Simulation summary

| Compound | Space group | Method | Remark | Result | measured |
|---|---|---|---|---|---|
| Li7Nb8O24 | P1, triclinic | DFT-r2SCAN | - | band gap pressure coefficient -6.8 meV/GPa; calculated dE_g/d ln V 0.74 eV; hydrostatic bulk modulus 109 GPa | - |
| Ca4Ru6O19 | I23 | DFT-r2SCAN | - | band gap pressure coefficient -15.5 meV/GPa; calculated dE_g/d ln V 1.63 eV; calculated derivative of the smallest direct gap with respect to ln V 1.73 eV; volume scaling exponent of the magnetic moment 0.45; hydrostatic bulk modulus 105 GPa | - |
| Sr2ScRuO6 | Fm-3m, cubic | DFT-r2SCAN | - | band gap pressure coefficient -11.1 meV/GPa; calculated dE_g/d ln V 1.86 eV; calculated derivative of the smallest direct gap with respect to ln V 1.31 eV; volume scaling exponent of the magnetic moment 0.19; hydrostatic bulk modulus 168 GPa | - |
| BaNd2FeS5 | I4/mcm, tetragonal | DFT-r2SCAN | 4f levels left out; 4f moments left out | band gap pressure coefficient 3.7 meV/GPa; calculated dE_g/d ln V -0.25 eV; calculated derivative of the smallest direct gap with respect to ln V -0.29 eV; volume scaling exponent of the magnetic moment 0.02; hydrostatic bulk modulus 66.7 GPa | - |
| wurtzite BAs | P63mc | DFT-r2SCAN | - | band gap pressure coefficient -7.8 meV/GPa; calculated dE_g/d ln V 1.10 eV; calculated derivative of the smallest direct gap with respect to ln V -5.17 eV; hydrostatic bulk modulus 141 GPa | BAs (zinc blende, F-43m): bulk modulus 148 GPa |
| LiMnFeF6 | P321, trigonal | r2SCAN+U | - | band gap pressure coefficient -45.1 meV/GPa; calculated dE_g/d ln V 3.15 eV; calculated derivative of the smallest direct gap with respect to ln V 3.12 eV; volume scaling exponent of the magnetic moment 0.07; hydrostatic bulk modulus 69.9 GPa | - |
| C6H11O5N | P1, triclinic | r2SCAN+rVV10 | - | band gap pressure coefficient -61.5 meV/GPa; calculated dE_g/d ln V 1.38 eV; calculated derivative of the smallest direct gap with respect to ln V 1.44 eV; hydrostatic bulk modulus 22.5 GPa | - |
| 1:2 ordered perovskite barium cobalt tantalate | - | r2SCAN+U | - | band gap pressure coefficient -28.7 meV/GPa; calculated dE_g/d ln V 4.35 eV; calculated derivative of the smallest direct gap with respect to ln V 4.00 eV; volume scaling exponent of the magnetic moment -0.03; hydrostatic bulk modulus 151 GPa | - |
| SrCu2(BO3)2 (SCBO) | I-42m, tetragonal | DFT-r2SCAN | - | band gap pressure coefficient 9.1 meV/GPa; calculated dE_g/d ln V -0.56 eV; calculated derivative of the smallest direct gap with respect to ln V -0.56 eV; volume scaling exponent of the magnetic moment 0.03; hydrostatic bulk modulus 60.9 GPa | - |
| CsSCN (cesium thiocyanate) | Pnma, orthorhombic | r2SCAN+rVV10 | - | band gap pressure coefficient -89.2 meV/GPa; calculated dE_g/d ln V 1.45 eV; calculated derivative of the smallest direct gap with respect to ln V 1.25 eV; hydrostatic bulk modulus 16.3 GPa | bulk modulus 13.2 GPa (adiabatic) |
| GaAlP2S8 | P222, orthorhombic | r2SCAN+rVV10 | - | band gap pressure coefficient -17.3 meV/GPa; calculated dE_g/d ln V 0.19 eV; calculated derivative of the smallest direct gap with respect to ln V 0.88 eV; hydrostatic bulk modulus 11.2 GPa | - |
| Sr2NbN3 | Cmc21 | DFT-r2SCAN | - | band gap pressure coefficient 41.3 meV/GPa; calculated dE_g/d ln V -3.56 eV; calculated derivative of the smallest direct gap with respect to ln V -1.18 eV; hydrostatic bulk modulus 86.2 GPa | - |